Crystal	Space group	Theory	Remark	Bulk modulus [GPa]	experiment
Ag1 Ga2 Hf3	No. 123	optPBE-vdW	-	111	-
ordered AlP0.25As0.75	No. 160	PET-OMAD-S (machine-learned potential)	-	71	-
Al1 As2 In3 Sb2	No. 156	PBEsol	-	50	-
SrCaZnAs2	Cmc21	PET-OMAD-S (machine-learned potential)	-	45	-
Cr1 Fe5 Ir2 N2	No. 139	PBEsol	doubtful	238	-
Cu1 Mg2 Sc3	No. 123	MACE-MPA-0 (machine-learned potential)	-	53	-
C1 Sn1 Ti3	No. 221	GAM	-	151	-
GaIBr	C2/m	vdW-DF-cx	-	11	-
Br6 Cd1 Cs1 Lu1	No. 149	MACE-MPA-0 (machine-learned potential)	-	11	-
CoSn2	Fm-3m	PBEsol	-	108	-
Pb1 Si5 Sn2	No. 35	GFN1-xTB (tight binding)	-	69	-
Ag1 Sc1 Sn2	No. 123	PET-OMAD-S (machine-learned potential)	-	78	-
BaSrAlTaO6	F-43m	r2SCAN	-	184	-
MgP2	Pna21	PET-OMAD-S (machine-learned potential)	-	54	-
Ag5 Pt2	No. 12	PBEsol	-	156	-
hexagonal chromium disilicide	-	r2SCAN	-	219	bulk modulus 172 GPa (single crystal)